Task: estimate the r²SCAN result for Ca2Co2CuO5 (#38).
Answer: lattice parameter a 3.204 Å, unit-cell parameter b 3.824 Å, unit-cell edge length c 19.22 Å, density 4.817 g/cc and mean nearest-neighbour (NN) spacing 2.014 Å

Q: What does GGA-PBEsol give for AgF2H (R-3m) (+1% biaxial strain in the (0001) plane)?
A: The lattice parameter a is 3.729 Å, the unit-cell edge length c is 13.85 Å, the density is 4.385 g/cc, the mean nearest-neighbour (NN) spacing is 1.471 Å, the shortest Ag–neighbor distance in the first coordination shell is 2.447 Å and the maximum first-shell bond length around silver is 2.447 Å.

Task: estimate the GGA-PBEsol result for Mg7Zn (#187).
Answer: lattice parameter a 6.226 Å, unit-cell edge length c 5.025 Å, density 2.318 g/cc, mean nearest-neighbour (NN) spacing 3.068 Å, shortest Mg–neighbor distance in the first coordination shell 3.044 Å and maximum first-shell bond length around magnesium 3.182 Å

Q: What does r²SCAN give for WSi (#198)?
A: The lattice parameter a is 4.863 Å, the density is 12.24 g/cc, the mean nearest-neighbour (NN) spacing is 2.433 Å, the shortest Si–neighbor distance in the first coordination shell is 2.433 Å and the maximum first-shell bond length around silicon is 3.001 Å.

Q: What does r²SCAN give for W2CoAg (#25) (at 2 GPa)?
A: The lattice parameter a is 2.694 Å, the unit-cell parameter b is 4.400 Å, the unit-cell edge length c is 4.884 Å, the density is 15.33 g/cc, the mean nearest-neighbour (NN) spacing is 2.677 Å and the shortest Ag–neighbor distance in the first coordination shell is 2.673 Å.

Task: estimate the r²SCAN result for BaZnPb2 (#139).
Answer: lattice parameter a 5.195 Å, unit-cell edge length c 17.82 Å, density 8.521 g/cc, mean nearest-neighbour (NN) spacing 3.300 Å, shortest Ba–neighbor distance in the first coordination shell 3.278 Å and maximum first-shell bond length around barium 3.821 Å

Task: estimate the GGA-PBEsol result for La3FeGaS7 (#173) (spins ferromagnetic) (remark: doubtful: the run may have ended in a false, metastable or unconverged electronic or spin state).
Answer: lattice parameter a 9.739 Å, unit-cell edge length c 6.237 Å, density 4.970 g/cc and mean nearest-neighbour (NN) spacing 2.424 Å
Measurements on La3FeGaS7 (P63) find a = 10.18, c = 6.022 Å (173 K, diffraction).

Q: What does GGA-PBEsol give for β-BeO?
A: The lattice parameter a is 4.614 Å, the unit-cell edge length c is 2.690 Å, the density is 2.901 g/cc, the mean nearest-neighbour (NN) spacing is 1.618 Å and the closest interatomic contact involving beryllium is 1.618 Å.
Experimentally, BeO (P42/mnm) has a = 4.75, c = 2.74 Å (β) and a density of 2.69 g/cm³ (beta, tetragonal).

Q: What does r²SCAN give for Cr4BC (#97)?
A: The lattice parameter a is 5.030 Å, the unit-cell edge length c is 4.264 Å, the density is 7.104 g/cc, the mean nearest-neighbour (NN) spacing is 2.147 Å, the shortest Cr–neighbor distance in the first coordination shell is 2.154 Å and the maximum first-shell bond length around chromium is 2.720 Å.

Q: What does GGA-PBEsol give for Mg4S2SeTe (#156)?
A: The lattice parameter a is 4.206 Å, the unit-cell edge length c is 13.49 Å, the density is 2.955 g/cc, the mean nearest-neighbour (NN) spacing is 2.514 Å, the shortest Mg–neighbor distance in the first coordination shell is 2.441 Å and the maximum first-shell bond length around magnesium is 2.800 Å.

Task: estimate the GGA-PBEsol result for Rb2TeO4 (I4/mmm).
Answer: lattice parameter a 4.025 Å, unit-cell edge length c 13.96 Å, density 5.327 g/cc and mean nearest-neighbour (NN) spacing 2.195 Å

Q: What does HSE06+D3 give for C7H8O2Te (#2) (+1.5% uniaxial strain along [010])?
A: The lattice parameter a is 7.881 Å, the unit-cell parameter b is 8.150 Å, the unit-cell edge length c is 8.089 Å, the density is 2.088 g/cc, the mean nearest-neighbour (NN) spacing is 1.201 Å and the shortest O–neighbor distance in the first coordination shell is 1.236 Å.

Q: What does r2SCAN+rVV10 give for NiPtO4 (P-3m1)?
A: The lattice parameter a is 2.963 Å, the unit-cell edge length c is 25.15 Å, the density is 8.279 g/cc, the mean nearest-neighbour (NN) spacing is 1.958 Å, the shortest Pt–neighbor distance in the first coordination shell is 2.000 Å and the maximum first-shell bond length around platinum is 2.001 Å.

Task: estimate the r²SCAN result for La2PdZnAs2O2 (#115).
Answer: lattice parameter a 4.103 Å, unit-cell edge length c 8.925 Å, density 6.980 g/cc and mean nearest-neighbour (NN) spacing 2.461 Å

Q: What does r²SCAN give for Pt7In (#225)?
A: The lattice parameter a is 7.961 Å, the density is 19.49 g/cc and the mean nearest-neighbour (NN) spacing is 2.815 Å.

Task: estimate the r²SCAN result for AlInBi4Se8 (#10).
Answer: lattice parameter a 7.572 Å, unit-cell parameter b 3.853 Å, unit-cell edge length c 13.24 Å, density 6.923 g/cc, mean nearest-neighbour (NN) spacing 2.709 Å and conventional unit cell angle β 91.71 deg